[DFT-r2SCAN] Al₄GaCoZr (space group P4/mmm): formation energy = -0.5 eV/atom
[DFT-r2SCAN] MnSe (space group P4/nmm): theoretical least direct gap = 2.48 eV [measured: MnSe (F-43m): band gap 3.4 eV (film)]
[derived from G0W0 from HSE06] PbCs₂Cl₂F₄ (space group I4/mmm): widening of HSE06's gap by G0W0 = 1.94 eV
[DFT-r2SCAN] Co₄CsS₄ (space group Cmmm): volume = 23 Å³/atom
[HSEsol] LuScCl3 (space group C2/m): formation energy = -2.0 eV/atom
[DFT-r2SCAN] Al₃PtRe (space group P3m1): density = 9.53 g/cm³, energy above competing phases = 261 meV/atom, cohesive energy = 5.26 eV/atom, states at Fermi level = 0.32 per eV per atom
[DFT-r2SCAN] BiAgEu (space group P6₃/mmc): formation energy = -0.7 eV/atom
[r²SCAN+rVV10] SrGdAu2Sb2 (space group P63/mmc): formation energy = -1.0 eV/atom